formula  space group  case  lab value  functional  remark  calculated band gap [eV]
monoclinic C3Hf4N3Zr2  Cm, No. 8  +2.4% biaxial strain in the (010) plane  -  RPBE  -  0.00
hexagonal Mo3N4W  P-6m2, No. 187  -3% uniaxial strain along [0001]  -  PBEsol  -  0.00
monoclinic AsIn4PSb2  Cm, No. 8  -  -  revTPSS  -  0.00
rhombohedral NbO4Ti  R-3m, No. 166  on the lattice of HfNbO4  -  PBE  -  0.00
GeSiCSn  Pmm2  -  -  r2SCAN+rVV10  -  0.00
MoSe4V  -  2D sheet, on the lattice of MoVS4  -  r²SCAN  -  0.00
orthorhombic GeO8SiSn2  Immm, No. 71  +2% biaxial strain in the (001) plane  -  PBE0@PBE  -  3.04
Sc2InGaO6  P-6m2  -  -  PBE0  -  4.71
tetragonal HfTiO4 (hafnium titanate)  P-4m2, No. 115  -  HfTiO4 (orthorhombic, Pbcn): optical gap = 3.42 eV (film, annealed, indirect allowed transition, XPS Hf:Ti 0.38:0.62, optical absorption)  GW (G₀W₀@PBE)  -  3.96
tetragonal HfGeO4 (hafnium germanate)  P-4m2, No. 115  on the lattice of HfTiO4  -  HSE06  -  2.23
monoclinic HfPtS4  P2/m, No. 10  -1.6% uniaxial strain along [001]  -  GW (G₀W₀@PBE)  doubtful: the step to a band edge, which was taken from another method's bands, may not hold here  1.35
tetragonal AlInP2  P-4m2, No. 115  -0.5% uniaxial strain along [001]  Al0.5In0.5P (alloy, F-43m): smallest direct gap = 2.69 eV (film, 5 K)  PBEsol  -  1.52